DFT results

IrPt2NiSi4 in Pm, at 8 GPa; PBE; density of states within about 0.2 eV of the Fermi level 0.248 states/eV per atom
rhombohedral LaLuAl2O6 (lanthanum lutetium aluminum oxide) in No. 146, under biaxial strain of -0.5% in the (0001) plane; CHGNet 0.3.0 (machine-learned potential); volume 11 Å³/atom
MnMgSe2 in R3m; r2SCAN (remark: not the ground state); largest spin moment on one atom 4.369 μB
rhombohedral ordered Si0.5Ge0.3Sn0.2 in No. 160, +1.2% uniaxial strain parallel to [0001]; PET-MAD-S 1.6 (machine-learned potential); volume 24 Å³/atom
InAlSb2 in P-4m2, at 4 GPa; r2SCAN+D3(BJ); volume 29 Å³/atom
willemite-II Si3N4 in I-43d, -3% biaxial strain in the (111) plane; GFN1-xTB (tight binding); volume 10 Å³/atom [experiment: unstrained Si3N4 (P63/m): volume = 10.42 Å³/atom (diffraction)]
MnGaSe2I in P2/m; r2SCAN; volume 27 Å³/atom
Rb2O6IBr in Cm; LAK (remark: doubtful: it includes the strain energy of another functional's geometry); formation energy -1.0 eV/atom
Zr2Ni in I4/mcm, at 2 GPa; PBEsol; lowest optical phonon at the zone centre (negative if imaginary) 128.2 cm⁻¹
trigonal MoReS3Se in No. 156; revPBE; density of states within about 0.4 eV of the Fermi level 0.466 states/eV per atom; largest spin moment on one atom 0.001 μB
monoclinic RbNaH2O2 in No. 6, uniaxial ε_[001] = -3%, ε_⊥ = 0; GW (G0W0 from PBE); theoretical smallest direct gap 5.273 eV
3R-MoS2, applied [0001]–[11-20] shear of +2.25%; HSE06@PBE; theoretical band gap 1.2 eV
cubic Ce-Ga compound Ce3Ga in No. 221, under 2 GPa; LDA; density of states within about 0.2 eV of the Fermi level 2.896 states/eV per atom; mean Fermi velocity 1.562 10⁵ m/s
cubic ordered Sc0.75In0.25N in No. 221; PBE (remark: doubtful); static dielectric constant 71
CoNi3CuAl5 in P4mm; r2SCAN; volume 12 Å³/atom
tetragonal La2RuAlO6 (lanthanum ruthenium aluminum oxide) in No. 123; PBE; density of states within about 0.2 eV of the Fermi level 0.291 states/eV per atom; spin polarisation near the Fermi level -24.19 %
Co2SSb2O in Pm, +0.75% biaxial strain in the (010) plane; PBE; volume 16 Å³/atom
monoclinic ScGa2AlO6 (scandium gallium aluminum oxide) in No. 8, under biaxial strain of +1.5% in the (100) plane; MACE-MPA-0 (machine-learned potential); energy relative to the unstrained cell 2.975 meV/atom; mean in-plane stress, positive in tension 2.632 GPa
Ga3AlB2N6 in Amm2; r2SCAN+rVV10 (remark: doubtful: it includes the strain energy of another functional's geometry); formation energy -0.6 eV/atom
orthorhombic NaMgF3 (sodium magnesium fluoride) in No. 62, under biaxial strain of +0.75% in the (001) plane; r2SCAN; lowest optical phonon at the zone centre (negative if imaginary) 99.25 cm⁻¹; mean electronic relative permittivity 1.900; long-wavelength refractive index (mean over directions) 1.378 [experiment: unstrained NaMgF3 (neighborite, Pnma): refractive index = 1.364 (at 589 nm, mean index)]
orthorhombic ordered Hf0.25Zr0.75O2 in No. 38, under biaxial strain of +1.5% in the (001) plane; PET-OMAD-S+D3(BJ) (machine-learned potential); volume 11 Å³/atom
ZrWGe in Ima2; PBEsol; volume 17 Å³/atom
rhombohedral Bi2Se3 in R-3m, -1% biaxial strain in the (0001) plane; PBE+D3(BJ); theoretical band gap 0.2 eV [experiment: unstrained Bi2Se3 (trigonal layered, R-3m): band gap = 0.2 eV (optical measurement)]
hexagonal SrTiO3 (strontium titanium oxide) in No. 194; rigid-ion Morse (force field); lowest optical phonon at the zone centre (negative if imaginary) 37.24 cm⁻¹